DFT results

| crystal | space group | theory | result | experimental value |
|---|---|---|---|---|
| perovskite potassium cobalt trifluoride | Pm3̄m | r2SCAN | lattice parameter along the a axis 4.052 Å | a = 4.069 Å |
| spinel mercury chromium selenide | - | r2SCANh | lattice parameter along the a axis 10.815 Å | a = 10.753 Å (spinel, 298 K) |
| monoclinic double perovskite NbInSr₂O₆ | - | B3LYP | lattice parameter along the a axis 5.767 Å; lattice parameter b 5.818 Å; c lattice constant 10.009 Å; β 125.26 deg | a = 5.735, b = 5.742 Å (neutron powder diffraction, on the paper's own axes) |
| theta-CuAl2 | I4/mcm | rVV10 | lattice parameter along the a axis 6.098 Å; c lattice constant 4.843 Å | a = 6.063, c = 4.872 Å (CuAl2 type (tI12)) |
| chalcopyrite copper gallium selenide | I4̄2d | r2SCAN | lattice parameter along the a axis 5.609 Å | a = 5.612 Å (chalcopyrite) |
| Ba2SmInTe5 | Cmc21 | r2SCAN+rVV10 | lattice parameter along the a axis 4.571 Å; lattice parameter b 20.313 Å; c lattice constant 14.190 Å | a = 4.535, b = 20.151, c = 14.086 Å (153 K, diffraction, on the paper's own axes) |
| strontium lithium nitridoaluminate | P1̄ | r2SCAN | lattice parameter along the a axis 5.838 Å; lattice parameter b 7.473 Å; c lattice constant 9.917 Å; unit cell angle ∠(b, c) 83.63 deg; β 76.83 deg; angle between the a and b axes 79.59 deg | - |
| L10 HgPt | - | rVV10 | lattice parameter along the a axis 3.060 Å; c lattice constant 3.996 Å | a = 2.971, c = 3.825 Å (diffraction) |